Ta3CoAu2Zn6 [Cmmm, orthorhombic] by PBEsol+SOC (remark: not the ground state) -> net moment 0.1 μB/atom
MgMnSn [P4/nmm, tetragonal], FM state by v2-sregTM -> net moment 0.8 μB/atom
plutonium monoantimonide (PuSb) [P6_3/mmc, hexagonal] by r2SCAN -> net moment 2.5 μB/atom; vs experiment: PuSb (Fm-3m): net moment 0.335 μB/atom (by magnetisation measurements)
Fe6GaSn [P-6m2, hexagonal] by WC -> net moment 1.7 μB/atom